Computed values

Task: estimate the HSE06+D3 result for YLiCl<sub>4</sub> in No. 12 (uniaxial strain ∥ [010]: -1%).
Answer: volume 25.7 Å³/atom

As measured, unstrained ScTe (P63/mmc) has a volume of 24.71 Å³/atom (293 K, diffraction).
Q: What does r2SCAN+SOC give for ScTe in P63/mmc (-0.8% biaxial strain in the (0001) plane)?
A: The volume is 25.2 Å³/atom.

Measurements on unstrained SiS2 (I-42d) find a volume of 21.34 Å³/atom (diffraction).
Q: What does r2SCAN give for tetragonal silicon disulfide (uniaxial strain ∥ [100]: -0.5%)?
A: The volume is 22.2 Å³/atom.

Q: What does PBEsol give for Al<sub>8</sub>CoFeHf<sub>2</sub> in No. 139?
A: The volume is 15.0 Å³/atom.

Q: What does PBEsol give for rock-salt InSe in Fm-3m?
A: The volume is 24.5 Å³/atom.

Q: What does PET-OMAD-S (machine-learned potential) give for AlHg<sub>2</sub>CuSe<sub>4</sub> in No. 121?
A: The volume is 24.8 Å³/atom.

Task: estimate the PET-OMAD-S+D3(BJ) (machine-learned potential) result for Ga<sub>2</sub>SeS in No. 160 (-1% (0001) biaxial strain).
Answer: volume 21.1 Å³/atom

Task: estimate the r2SCAN+rVV10 result for NiCoLa<sub>2</sub>O<sub>6</sub> in No. 148.
Answer: volume 11.2 Å³/atom

Q: What does vdW-DF3-opt2 give for NbYGe in No. 129?
A: The volume is 20.8 Å³/atom.

Task: estimate the PBEsol result for InAlZn<sub>4</sub>Sr<sub>2</sub>Si<sub>2</sub> in No. 5.
Answer: volume 19.8 Å³/atom

Q: What does r2SCAN give for ZrHfCa<sub>2</sub>SbP<sub>3</sub> in No. 6 (under an applied pressure of 1 GPa)?
A: The volume is 22.5 Å³/atom.

Task: estimate the PET-OMat-S (machine-learned potential) result for Al<sub>2</sub>Co<sub>3</sub>V in No. 123.
Answer: volume 11.8 Å³/atom